First-principles data

CrLiMg6O8 in No. 123; r2SCAN+U; atomic volume: 9.1 A^3/atom
Rb3SbS4 in Cmc21; HSE; theoretical minimum direct band gap: 3.41 eV
CaCeF6 in P42/m; r²SCAN; theoretical minimum direct band gap: 3.00 eV
AgP2RhSe6 in No. 163; r2SCAN+rVV10; theoretical VBM–CBM gap: 0.86 eV
CuF6Mn in No. 2; r2SCAN+U; atomic volume: 11.4 A^3/atom
Ra3Pr4O9 in R3; GGA-PBEsol; f-electron excitation energy to the unoccupied bands in the Hubbard-I approximation: 4.5 eV
C2NTa3 in No. 194, compare: mixture; RPBE against the same mixture; RPBE formation energy with respect to the mixture of competing phases: 20 meV atom⁻¹
LiCuMoO4 in I-4; r²SCAN; net Bader charge of oxygen: -1.10 e
CaLa2P2 in I4/mmm; r²SCAN; highest magnetic moment on any atom: 0.02 μ_B; magnetization: 0.02 T; unsigned degree of spin polarisation at EF: 56 %; energy of the lowest non-ferromagnetic order relative to the ferromagnetic state: 4 meV per magnetic atom
BiKO6Pt2 in No. 12; HSE; theoretical VBM–CBM gap: 1.55 eV
Fe2SiV in No. 225, spin-unpolarized; GGA-PBE; atomic volume: 11.1 A^3/atom [experimental value: Fe2SiV (Fm-3m): volume 11.15 Å³/atom (diffraction)]
Ga2Mn in No. 123; GGA-PBE; highest magnetic moment on any atom: 2.27 μ_B; magnetization: 0.00 T; unsigned degree of spin polarisation at EF: 0.0 %; energy of the lowest non-ferromagnetic order relative to the ferromagnetic state: -25 meV per magnetic atom